First-principles data

Crystal, Space group, Case, Functional, Remark, Highest-frequency Γ mode without LO–TO splitting [cm^-1], lab value
CsMgCuSe2, Cmme, -, GGA-PBEsol, without LO-TO splitting, 335, -
LiSnAs, R-3m, -3% biaxial strain in the (10-10) plane, SOGGA, without LO-TO splitting, 366, -
CaZn2AlSi, I-4m2, -, HSE, without LO-TO splitting, 266, -
ZrPt3Si2, P6/mmm, -, HSE, without LO-TO splitting, 426, -
Na2In2SeTe3, C2, -, optPBE-vdW, without LO-TO splitting, 185, -
Cd2HgZnTe4, P3m1, +2.25% shear strain between [0001] and [11-20], HISS, without LO-TO splitting, 183, -
RuIr5, Cmmm, +1% biaxial strain in the (001) plane, SevenNet-l3i5 (machine-learned potential), without LO-TO splitting, 220, -
CsCl-type IrAl, -, -, WC, without LO-TO splitting, 289, -
MgIn2GeN4, I-42m, -, r²SCAN, without LO-TO splitting, 694, -
Mo3In, P4/mmm, -, GGA-PBEsol, without LO-TO splitting, 269, -
Hf2TiZr6Ag3, Cmmm, -, SevenNet-l3i5 (machine-learned potential), without LO-TO splitting, 202, -
BiSbSe2Te, P21/m, at 2 GPa, rVV10, without LO-TO splitting, 176, "BiSbSe2Te (alloy, R-3m) at ambient pressure: highest zone-centre phonon = 186.6 cm⁻¹ (5 K, Raman)"